formula, space group, method, result, experiment
Au3Li, #221, PBEsol, Poisson's ratio from the Hill-averaged bulk and shear moduli 0.376; longitudinal sound velocity vl (polycrystalline) 3.364 km s⁻¹; vt (polycrystal) 1.498 km s⁻¹; elastic Debye temperature θD 199.2 K, -
sphalerite-type CdSe, -, PBE+D3(BJ), Poisson's ratio from the Hill-averaged bulk and shear moduli 0.376; longitudinal sound velocity vl (polycrystalline) 3.516 km s⁻¹; vt (polycrystal) 1.569 km s⁻¹; elastic Debye temperature θD 172.2 K, "CdSe (P63mc): Poisson's ratio = 0.37, longitudinal speed of sound = 3.86 km/s (single crystal, 300 K, piezoelectrically active mode), transverse speed of sound = 1.622 km/s (polycrystal, 295 K, ultrasonic pulse-echo), Debye temperature = 181 K"
K2TaBiO6, Fm-3m, r²SCAN, Poisson's ratio from the Hill-averaged bulk and shear moduli 0.225; longitudinal sound velocity vl (polycrystalline) 6.633 km s⁻¹; vt (polycrystal) 3.954 km s⁻¹; elastic Debye temperature θD 547.3 K, -
half-Heusler LuPtBi, #216, r²SCAN, Poisson's ratio from the Hill-averaged bulk and shear moduli 0.306; longitudinal sound velocity vl (polycrystalline) 3.517 km s⁻¹; vt (polycrystal) 1.860 km s⁻¹; elastic Debye temperature θD 214.0 K, "Debye temperature = 190 K (cubic half-Heusler, calorimetric, specific heat)"
rock-salt ScN, Fm-3m, PBE, Poisson's ratio from the Hill-averaged bulk and shear moduli 0.190; longitudinal sound velocity vl (polycrystalline) 9.803 km s⁻¹; vt (polycrystal) 6.062 km s⁻¹; elastic Debye temperature θD 881.1 K, Debye temperature = 721 K
double perovskite Ba2YBiO6, #225, r²SCAN, Poisson's ratio from the Hill-averaged bulk and shear moduli 0.254; longitudinal sound velocity vl (polycrystalline) 5.737 km s⁻¹; vt (polycrystal) 3.296 km s⁻¹; elastic Debye temperature θD 432.9 K, -
ZrIn3, Pm-3m, PBEsol, Poisson's ratio from the Hill-averaged bulk and shear moduli 0.378; longitudinal sound velocity vl (polycrystalline) 3.697 km s⁻¹; vt (polycrystal) 1.635 km s⁻¹; elastic Debye temperature θD 196.6 K, -
cubic TiAl3, -, PBEsol, Poisson's ratio from the Hill-averaged bulk and shear moduli 0.227; longitudinal sound velocity vl (polycrystalline) 7.808 km s⁻¹; vt (polycrystal) 4.638 km s⁻¹; elastic Debye temperature θD 614.7 K, "TiAl3 (I4/mmm): Poisson's ratio = 0.16 (single crystal), Debye temperature = 681 K (single crystal, 295 K, from elastic constants, ultrasonic velocities)"
L12 Mg3In, #221, PBE, Poisson's ratio from the Hill-averaged bulk and shear moduli 0.295; longitudinal sound velocity vl (polycrystalline) 4.327 km s⁻¹; vt (polycrystal) 2.332 km s⁻¹; elastic Debye temperature θD 273.1 K, -
In3GaP4, P-43m, PBE+D3(BJ), Poisson's ratio from the Hill-averaged bulk and shear moduli 0.285; HV (empirical estimate) 5.331 GPa; longitudinal sound velocity vl (polycrystalline) 5.045 km s⁻¹; vt (polycrystal) 2.765 km s⁻¹; elastic Debye temperature θD 317.4 K, -
Pd3Ir, Pm-3m, PBE, Poisson's ratio from the Hill-averaged bulk and shear moduli 0.325; longitudinal sound velocity vl (polycrystalline) 4.787 km s⁻¹; vt (polycrystal) 2.438 km s⁻¹; elastic Debye temperature θD 329.9 K, -
geversite (PtSb2), -, r²SCAN, Poisson's ratio from the Hill-averaged bulk and shear moduli 0.253; longitudinal sound velocity vl (polycrystalline) 4.471 km s⁻¹; vt (polycrystal) 2.570 km s⁻¹; elastic Debye temperature θD 299.3 K, "Debye temperature = 330 K (pyrite, single crystal, 0 K, calorimetric, approximate)"
AlN, #225, PBE+rVV10L, Poisson's ratio from the Hill-averaged bulk and shear moduli 0.166; longitudinal sound velocity vl (polycrystalline) 11.61 km s⁻¹; vt (polycrystal) 7.351 km s⁻¹; elastic Debye temperature θD 1185 K, "AlN (P63mc): Poisson's ratio = 0.238 (ceramic, hot pressed, 1% porosity), longitudinal speed of sound = 10.4 km/s, transverse speed of sound = 6.27 km/s (typical polycrystalline ceramic, density 3.23 g/cm3); AlN (hexagonal, P63mc): Debye temperature = 950 K (from elastic constants, from polycrystalline elastic constants)"
GeHf5N8, #216, PBEsol, Poisson's ratio from the Hill-averaged bulk and shear moduli 0.294; longitudinal sound velocity vl (polycrystalline) 6.028 km s⁻¹; vt (polycrystal) 3.254 km s⁻¹; elastic Debye temperature θD 466.3 K, -
diamond-cubic Ge, Fd-3m, LDA, Poisson's ratio from the Hill-averaged bulk and shear moduli 0.197; HV (empirical estimate) 8.310 GPa; longitudinal sound velocity vl (polycrystalline) 5.143 km s⁻¹; vt (polycrystal) 3.158 km s⁻¹; elastic Debye temperature θD 371.1 K, "Poisson's ratio = 0.28, Knoop hardness = 750 kgf/mm² (25 g load, orientation-dependent), longitudinal speed of sound = 5.41 km/s, transverse speed of sound = 3.1 km/s (293 K), Debye temperature = 374 K (compiled low-temperature limit)"
fluorite CdF2, #225, r²SCAN, Poisson's ratio from the Hill-averaged bulk and shear moduli 0.361; longitudinal sound velocity vl (polycrystalline) 5.050 km s⁻¹; vt (polycrystal) 2.355 km s⁻¹; elastic Debye temperature θD 334.5 K, "Poisson's ratio = 0.358 (fluorite, 295 K, Hill average of single-crystal constants, ultrasonic pulse), longitudinal speed of sound = 4.838 km/s (fluorite, 295 K, Hill average of single-crystal constants, ultrasonic pulse), transverse speed of sound = 2.274 km/s (fluorite, 295 K, Hill average of single-crystal constants, ultrasonic pulse), Debye temperature = 317 K (CaF2 type, 298 K, diffraction, X-ray Debye-Waller factors)"
CsCl-type CaPd, #221, PBE, Poisson's ratio from the Hill-averaged bulk and shear moduli 0.333; longitudinal sound velocity vl (polycrystalline) 3.888 km s⁻¹; vt (polycrystal) 1.946 km s⁻¹; elastic Debye temperature θD 231.3 K, -
rock-salt ScAs, Fm-3m, r²SCAN, Poisson's ratio from the Hill-averaged bulk and shear moduli 0.226; longitudinal sound velocity vl (polycrystalline) 5.996 km s⁻¹; vt (polycrystal) 3.567 km s⁻¹; elastic Debye temperature θD 429.6 K, -
cubic SrTiO3, -, RPBE, Poisson's ratio from the Hill-averaged bulk and shear moduli 0.222; longitudinal sound velocity vl (polycrystalline) 7.708 km s⁻¹; vt (polycrystal) 4.609 km s⁻¹; elastic Debye temperature θD 653.3 K, "Poisson's ratio = 0.232 (bulk), longitudinal speed of sound = 8.03 km/s (perovskite, isotropic aggregate value), transverse speed of sound = 4.778 km/s (perovskite, cubic, 298 K, Hill average of single-crystal constants, ultrasonic pulse), Debye temperature = 490 K"
L12 Au3Ni, -, PBE, Poisson's ratio from the Hill-averaged bulk and shear moduli 0.422; longitudinal sound velocity vl (polycrystalline) 3.398 km s⁻¹; vt (polycrystal) 1.251 km s⁻¹; elastic Debye temperature θD 167.1 K, -
cubic Na3PSe4, I-43m, LDA, Poisson's ratio from the Hill-averaged bulk and shear moduli 0.363; longitudinal sound velocity vl (polycrystalline) 3.163 km s⁻¹; vt (polycrystal) 1.466 km s⁻¹; elastic Debye temperature θD 174.3 K, -
PdAs2, Pa-3, PBE, Poisson's ratio from the Hill-averaged bulk and shear moduli 0.314; longitudinal sound velocity vl (polycrystalline) 4.771 km s⁻¹; vt (polycrystal) 2.485 km s⁻¹; elastic Debye temperature θD 311.9 K, -
ZrPtSi, #216, PBEsol, Poisson's ratio from the Hill-averaged bulk and shear moduli 0.326; longitudinal sound velocity vl (polycrystalline) 5.356 km s⁻¹; vt (polycrystal) 2.724 km s⁻¹; elastic Debye temperature θD 342.2 K, -
diamond cubic Si, -, PBE, Poisson's ratio from the Hill-averaged bulk and shear moduli 0.216; HV (empirical estimate) 9.394 GPa; longitudinal sound velocity vl (polycrystalline) 8.681 km s⁻¹; vt (polycrystal) 5.222 km s⁻¹; elastic Debye temperature θD 628.9 K, "Poisson's ratio = 0.22 (polycrystal, polysilicon), Vickers hardness = 12 GPa, longitudinal speed of sound = 9.05 km/s, transverse speed of sound = 5.34 km/s, Debye temperature = 625 K (diamond, mean value)"
half-Heusler LiMgBi, #216, PBEsol, Poisson's ratio from the Hill-averaged bulk and shear moduli 0.229; longitudinal sound velocity vl (polycrystalline) 3.529 km s⁻¹; vt (polycrystal) 2.093 km s⁻¹; elastic Debye temperature θD 233.9 K, -
L12 Ni3Ge, Pm-3m, PW91, Poisson's ratio from the Hill-averaged bulk and shear moduli 0.308; longitudinal sound velocity vl (polycrystalline) 5.761 km s⁻¹; vt (polycrystal) 3.032 km s⁻¹; elastic Debye temperature θD 447.4 K, -
Sc3SnC, Pm-3m, PBEsol, Poisson's ratio from the Hill-averaged bulk and shear moduli 0.184; longitudinal sound velocity vl (polycrystalline) 6.798 km s⁻¹; vt (polycrystal) 4.231 km s⁻¹; elastic Debye temperature θD 529.4 K, -
α-CsSnBr3, -, PBEsol+D3(BJ), Poisson's ratio from the Hill-averaged bulk and shear moduli 0.318; longitudinal sound velocity vl (polycrystalline) 2.859 km s⁻¹; vt (polycrystal) 1.478 km s⁻¹; elastic Debye temperature θD 147.7 K, -
Cs2NaInF6 double perovskite, -, PBE, Poisson's ratio from the Hill-averaged bulk and shear moduli 0.278; longitudinal sound velocity vl (polycrystalline) 3.449 km s⁻¹; vt (polycrystal) 1.913 km s⁻¹; elastic Debye temperature θD 239.2 K, -
zinc blende GaAs, #216, PBEsol, Poisson's ratio from the Hill-averaged bulk and shear moduli 0.243; HV (empirical estimate) 6.528 GPa; longitudinal sound velocity vl (polycrystalline) 4.902 km s⁻¹; vt (polycrystal) 2.857 km s⁻¹; elastic Debye temperature θD 333.4 K, "Poisson's ratio = 0.24, Knoop hardness = 750 kgf/mm² (300 K), longitudinal speed of sound = 5.24 km/s, transverse speed of sound = 3.35 km/s (single crystal, 300 K, piezoelectrically active shear mode), Debye temperature = 348 K (zinc blende, from elastic constants)"
half-Heusler LiZnAs, F-43m, PBEsol, Poisson's ratio from the Hill-averaged bulk and shear moduli 0.207; longitudinal sound velocity vl (polycrystalline) 4.978 km s⁻¹; vt (polycrystal) 3.026 km s⁻¹; elastic Debye temperature θD 387.4 K, -
cubic RbGeBr3, #221, PBE, Poisson's ratio from the Hill-averaged bulk and shear moduli 0.279; longitudinal sound velocity vl (polycrystalline) 3.189 km s⁻¹; vt (polycrystal) 1.764 km s⁻¹; elastic Debye temperature θD 179.9 K, -